Calculated properties

PBEsol gives La5AlO9 [R3] a mass per unit volume of 6.193 g/cm3, an average nearest-neighbour interatomic distance of 2.161 angstrom, a lattice parameter a of 6.511 angstrom, a lattice constant c of 18.96 angstrom and a ⟨d⟩ from the Al site to its 4 NNs of 1.801 angstrom.
PBEsol predicts that cubic perovskite strontium cobaltate (+1% biaxial strain parallel to (001)) has a mass per unit volume of 5.917 g/cm3, an average nearest-neighbour interatomic distance of 2.047 angstrom, a shortest center-to-vertex distance in the Sr coordination polyhedron of 2.674 angstrom, a first-shell Sr bond distance (max.) of 2.700 angstrom and a (001) out-of-plane strain of -0.982 %. When unstrained SrCoO3 (perovskite, Pm-3m) is measured, the density is 5.605 g/cm³ (from unit-cell volume).
PBE gives tetragonal SiS2 [I-42d] a mass per unit volume of 2.201 g/cm3, an average nearest-neighbour interatomic distance of 2.154 angstrom, a lattice parameter a of 5.650 angstrom, a lattice constant c of 8.716 angstrom and a ⟨d⟩ from the Si site to its 4 NNs of 2.154 angstrom. Experimentally, it has a = 5.42, c = 8.718 Å (X-ray diffraction). Experimentally, SiS2 (Ibam) has a density of 2020 kg/m³ (298 K).
PBE+D3(BJ) predicts that SnMoS3Te [P3m1, trigonal] has a mass per unit volume of 5.723 g/cm3, an average nearest-neighbour interatomic distance of 2.609 angstrom, a lattice parameter a of 3.305 angstrom, a lattice constant c of 13.45 angstrom and a ⟨d⟩ from the Sn site to its 3 NNs of 2.518 angstrom.
r2SCAN+D3(BJ) predicts that Ga2AlBAs4 [Pmm2, orthorhombic] has a mass per unit volume of 4.119 g/cm3, an average nearest-neighbour interatomic distance of 2.185 angstrom, a lattice parameter a of 3.856 angstrom, a lattice parameter b of 7.342 angstrom, a lattice constant c of 6.791 angstrom and an average distance from the As site to its first coordination shell of 2.199 angstrom.
PBEsol gives GaBNSb [R3m] a mass per unit volume of 5.976 g/cm3, an average nearest-neighbour interatomic distance of 1.849 angstrom, a lattice parameter a of 3.465 angstrom, a lattice constant c of 17.34 angstrom and a ⟨d⟩ from the Ga site to its 3 NNs of 2.089 angstrom.
r2SCAN predicts that thortveitite (Sc2Si2O7) [C2/m] has a mass per unit volume of 3.368 g/cm3, an average nearest-neighbour interatomic distance of 1.710 angstrom, a lattice parameter a of 6.524 angstrom, a lattice parameter b of 8.520 angstrom, a lattice constant c of 4.694 angstrom and a β angle of the conventional unit cell of 102.7 degrees. As measured, Sc2Si2O7 (C2/m) has a density of 3.39 g/cm³ and a = 6.503, b = 8.498, c = 4.682 Å (structure refinement, on the paper's own axes).
PBE predicts that CdNiO2 [Pmmm, orthorhombic] has a mass per unit volume of 7.191 g/cm3, an average nearest-neighbour interatomic distance of 2.272 angstrom, a lattice parameter a of 3.212 angstrom, a lattice parameter b of 3.214 angstrom, a lattice constant c of 4.544 angstrom and a ⟨d⟩ from the Cd site to its 6 NNs of 2.272 angstrom.
PBEsol predicts that Hf2ZrNbO8 [Pmm2, orthorhombic] has a mass per unit volume of 8.608 g/cm3, an average nearest-neighbour interatomic distance of 2.050 angstrom, a lattice parameter a of 3.558 angstrom, a lattice parameter b of 7.109 angstrom, a lattice constant c of 5.103 angstrom and a ⟨d⟩ from the Nb site to its 4 NNs of 2.031 angstrom.
PBE gives germanium(II) telluride (GeTe) [F-43m, cubic] a mass per unit volume of 4.313 g/cm3, an average nearest-neighbour interatomic distance of 2.925 angstrom, a lattice parameter a of 6.756 angstrom and a shortest interatomic distance involving Ge of 2.925 angstrom. When GeTe (R3m) is measured, the density is 6.14 g/cm³.
PBEsol gives InAlS3 [R-3c] a mass per unit volume of 4.151 g/cm3, an average nearest-neighbour interatomic distance of 2.408 angstrom, a lattice parameter a of 6.350 angstrom, a lattice constant c of 16.36 angstrom and a ⟨d⟩ from the S site to its 3 NNs of 2.412 angstrom.
PBE predicts that Au4Cu2Pd3In3 [P3m1] has a mass per unit volume of 10.93 g/cm3, an average nearest-neighbour interatomic distance of 2.607 angstrom, a lattice parameter a of 4.164 angstrom, a lattice constant c of 15.96 angstrom and an average distance from the In site to its first coordination shell of 2.769 angstrom.
PBEsol predicts that TmFe2In [Fm-3m, cubic] has a mass per unit volume of 10.08 g/cm3, an average nearest-neighbour interatomic distance of 2.766 angstrom, a lattice parameter a of 6.387 angstrom and a ⟨d⟩ from the Fe site to its 8 NNs of 2.766 angstrom.
PBE predicts that LaSnPd2 [P4/mmm, tetragonal] has a mass per unit volume of 8.938 g/cm3, an average nearest-neighbour interatomic distance of 3.055 angstrom, a lattice parameter a of 4.852 angstrom, a lattice constant c of 3.713 angstrom and a ⟨d⟩ from the Pd site to its 12 NNs of 3.180 angstrom.
PBE predicts that Hf2ZrTaO8 [Pmm2, orthorhombic] has a mass per unit volume of 9.376 g/cm3, an average nearest-neighbour interatomic distance of 2.065 angstrom, a lattice parameter a of 3.593 angstrom, a lattice parameter b of 3.597 angstrom, a lattice constant c of 10.38 angstrom and a ⟨d⟩ from the Ta site to its 4 NNs of 2.047 angstrom.
r2SCAN predicts that Pb2ZnSn2Te5 [P4mm, tetragonal] has a mass per unit volume of 7.283 g/cm3, an average nearest-neighbour interatomic distance of 3.037 angstrom, a lattice parameter a of 4.401 angstrom, a lattice constant c of 15.95 angstrom and a ⟨d⟩ from the Zn site to its 6 NNs of 3.045 angstrom.